{"formula": "Sr2YTaO6", "sg": "P21/c, no. 14", "xc": "DFT-r2SCAN", "heat of formation [eV per atom]": -3.47}
{"formula": "Sc6IrO12", "sg": "R-3, no. 148", "xc": "DFT-r2SCAN", "heat of formation [eV per atom]": -3.20}
{"formula": "NdCoZn4", "sg": "P-6m2", "xc": "DFT-r2SCAN", "heat of formation [eV per atom]": -0.24}
{"formula": "NpNbO4", "sg": "C2/c, no. 15", "xc": "DFT-r2SCAN", "heat of formation [eV per atom]": -3.27}
{"formula": "Hg3Te2S", "sg": "P3m1, no. 156", "xc": "r2SCAN+rVV10", "heat of formation [eV per atom]": -0.14}
{"formula": "LaSbS3", "sg": "Pna21, no. 33", "xc": "DFT-r2SCAN", "heat of formation [eV per atom]": -1.36}
{"formula": "behierite (TaBO4)", "xc": "DFT-r2SCAN", "heat of formation [eV per atom]": -2.93}
{"formula": "Ti5Sn", "sg": "Cmmm", "xc": "DFT-r2SCAN", "heat of formation [eV per atom]": -0.21}
{"formula": "Rb2SnCl6", "sg": "Fm-3m", "experiment": "formation enthalpy -1529 kJ/mol (powder, 298 K, solution calorimetry)", "xc": "r2SCAN+rVV10", "heat of formation [eV per atom]": -1.83}
{"formula": "Zr4Co2In5", "sg": "P2/m, no. 10", "xc": "DFT-r2SCAN", "heat of formation [eV per atom]": -0.40}
{"formula": "U2N2Se", "sg": "P-3m1", "xc": "DFT-r2SCAN", "heat of formation [eV per atom]": -1.81}
{"formula": "CaO3", "sg": "P-421m, no. 113", "xc": "DFT-HSE06", "heat of formation [eV per atom]": -1.27}
{"formula": "CoSi2", "sg": "I4/mcm, no. 140", "experiment": "CoSi2 (Fm-3m): formation enthalpy -24.6 kcal/mol, or -0.356 eV/atom (298 K)", "xc": "DFT-r2SCAN", "heat of formation [eV per atom]": -0.20}
{"formula": "MoSi2-type Ti2Pd", "sg": "I4/mmm, no. 139", "xc": "DFT-r2SCAN", "heat of formation [eV per atom]": -0.45}
{"formula": "Os2Si3", "sg": "P-4c2, no. 116", "experiment": "Os2Si3 (Pbcn): formation enthalpy -49.5 kcal/mol, or -0.429 eV/atom (298 K)", "xc": "DFT-HSE06", "heat of formation [eV per atom]": -0.54}
{"formula": "ordered Mg0.25Cd0.75S", "sg": "P-43m, no. 215", "xc": "r2SCAN+rVV10", "heat of formation [eV per atom]": -1.00}
{"formula": "ZrNb2C2", "sg": "R3m, no. 160", "xc": "DFT-r2SCAN", "heat of formation [eV per atom]": -0.70}
{"formula": "Pb2GeTeSe2", "sg": "P3m1, no. 156", "xc": "r2SCAN+rVV10", "heat of formation [eV per atom]": -0.43}
{"formula": "SrCu6As4", "sg": "P-6m2", "xc": "optB86b-vdW", "heat of formation [eV per atom]": -0.15}
{"formula": "NaNbO2", "sg": "P63/mmc, no. 194", "xc": "r2SCAN+rVV10", "heat of formation [eV per atom]": -2.52}
{"formula": "CaIn2As2", "sg": "P63/mmc, no. 194", "xc": "r2SCAN+rVV10", "heat of formation [eV per atom]": -0.77}
{"formula": "Sc2GeTe", "sg": "R-3m, no. 166", "xc": "DFT-r2SCAN", "heat of formation [eV per atom]": -1.18}
{"formula": "Ba2Sc2O5", "sg": "Pbam", "xc": "DFT-r2SCAN", "heat of formation [eV per atom]": -3.42}
{"formula": "YNiSb", "sg": "F-43m", "xc": "DFT-r2SCAN", "heat of formation [eV per atom]": -0.99}